Computed values

With PBEsol, we obtain for zinc-blende ZnSe [F-43m] an average volume per atom of 22.3 Å³ per atom. In experiments on it, the volume is 22.55 Å³/atom (diffraction). Calculations on calcium thioaluminate (CaAl2S4) [I422] with LDA yield a reciprocal of the direction-averaged inverse hole effective mass of 1.123 m₀. With LDA, we obtain for HfMnPtRh [F-43m] a DOS near EF (about ±0.2 eV) of 0.822 states/eV per atom, an average electron speed at the Fermi level of 4.270 10⁵ m/s, a spin polarization near the Fermi level of -29.22 % and a maximum atom-resolved spin moment of 3.565 Bohr magnetons. With PBEsol+DMFT, we obtain for Ru7Co [Fm-3m] a largest screened d-shell local moment in the paramagnetic phase of 0.263 Bohr magnetons, a largest instantaneous d-shell magnetic moment of 1.591 Bohr magnetons and a quasiparticle mass renormalisation of 1.275. Calculations on Sb2Se5Si2Te [P1] with optPBE-vdW yield a reciprocal of the direction-averaged inverse hole effective mass of 0.670 m₀, a maximum phonon frequency at Γ (simulation cell) of 508.0 1/cm and a ΔE_mix vs. R-3 SiSbTe3 and R-3 SiSbSe3 of 3.025 meV atom⁻¹. Calculations on AlCo2Fe [Fm-3m] (-1.2% uniaxial deformation along [001]) with PBEsol (remark: without LO-TO splitting) yield a maximum zone-center phonon frequency (no LO-TO splitting) of 365 1/cm. Calculations on Ag4Sc [I4/m] with r2SCAN yield an E_f of -0.20 eV/atom. With MS-B86bl, we obtain for AsSnSr [Cmcm] (remark: doubtful: it includes the strain energy of another functional's geometry) an E_f of -0.62 eV/atom. With WC, we obtain for indium monoselenide (InSe) [Pnnm] (remark: doubtful: it relaxed to a cell whose proportions differ from the given one's by over 8%) an average volume per atom of 25.8 Å³ per atom. Calculations on ordered Mg0.25Cd0.75S [P-43m] with LDA yield a direction-averaged optical dielectric constant of 5.756, a static refractive index n(0) averaged over directions of 2.399 and a linear birefringence (e-ray index minus o-ray index) of 0.000. With vdW-DF-cx, we obtain for AuBrNa2 [Fm-3m] an E_f of -0.90 eV/atom. Calculations on 2H-tungsten disulfide [P6_3/mmc] (+4.5% shear deformation between [0001] and [1-100]) with PET-MAD-S 1.6+D3(BJ) (machine-learned potential) yield a min. optical phonon freq. at Γ (imag. as negative) of 15.73 1/cm. Calculations on Ag3AlGa2O6 [C2/m] (-1% uniaxial deformation along [001]) with PBEsol yield an elastic strain energy of 0.630 meV atom⁻¹ and a uniaxial stress σ (positive in tension) of -1.723 GPa. Calculations on AgCl3Mg [R-3] with PBEsol+D3(BJ) yield a calculated Eg^dir of 2.910 eV. Calculations on GdInO3 [R-3c] with MACE-MPA-0 (machine-learned potential) yield an E_f of -2.54 eV/atom. With PBEsol, we obtain for CuMnNi2 [C2/c] (remark: not the ground state) a DOS near EF (about ±0.4 eV) of 1.034 states/eV per atom, a spin polarization near the Fermi level of -9.70 %, a polycrystalline shear modulus in the Voigt-Reuss-Hill approximation of 75.45 GPa, a Young's modulus E in the Hill approximation of 198.1 GPa, a maximum phonon frequency at Γ (simulation cell) of 303.1 1/cm and a maximum atom-resolved spin moment of 3.159 Bohr magnetons. With r2SCAN, we obtain for Ag2As2CaLa [P-3m1] a ρ of 6.507 g/cm3, an average nearest-neighbor distance ⟨dNN⟩ of 2.802 Å, a cell length a of 4.465 Å, a c-axis lattice parameter of 8.049 Å and an average distance from the Ag site to its 3 nearest neighbors of 2.579 Å. Calculations on AlCu3O6Sc2 [C2/m] with PBEsol yield a transverse sound velocity vt of the polycrystalline aggregate of 3.390 km/s and a Debye temperature from elastic constants of 499.7 K. With PBEsol, we obtain for Na2CaGeCl6 [R3] an average volume per atom of 25.3 Å³ per atom. With LDA, we obtain for CoTa [Pm-3m] (remark: not the ground state; doubtful) an average volume per atom of 13.5 Å³ per atom. With SCAN+rVV10, we obtain for Hf3IrRu2 [P4/mmm] (remark: doubtful: it includes the strain energy of another functional's geometry) an E_f of -0.98 eV/atom. With r2SCAN, we obtain for MgScCu2 [Fm-3m] a B0 of 88 GPa. With r2SCAN, we obtain for Hf2ZrTa3Cr6 [Cmmm] a DOS near EF (about ±0.4 eV) of 0.885 states/eV per atom, a spin polarization near the Fermi level of -76.10 % and a maximum atom-resolved spin moment of 1.785 Bohr magnetons. Calculations on BiSbSe3 [R3m] (at a pressure of 3 GPa) with r2SCAN (remark: doubtful: the gap is so narrow that the bands may be crossed or inverted) yield a calculated Eg^dir of 0.120 eV. With PBEsol+U, we obtain for ordered Mg0.6Zn0.4O [C2/m] a conduction-band effective mass of 0.29 m₀. Calculations on Ba2GeO6Si [P2_1] with MS0 (remark: doubtful: it includes the strain energy of another functional's geometry) yield an E_f of -2.82 eV/atom. Calculations on Ge4P4Ru [P1] with PBEsol yield a calculated VBM–CBM gap of 0.98 eV. With optB88-vdW, we obtain for GeO6SiSn [P312] a conduction-band effective mass of 0.24 m₀. With DD-r2SCANH, we obtain for BiI3Zn3 [Pm] (using the Zn3SbI3 cell parameters) a calculated VBM–CBM gap of 1.53 eV. With PBEsol, we obtain for As2CaLaNi2 [P-3m1] an average volume per atom of 19.3 Å³ per atom. Calculations on Ag2GaScSe4 [I-4] with PBEsol yield a conduction-band effective mass of 0.28 m₀. Calculations on Cu4Zr2Se3S3 [Cm] with WC yield an average volume per atom of 19.4 Å³ per atom.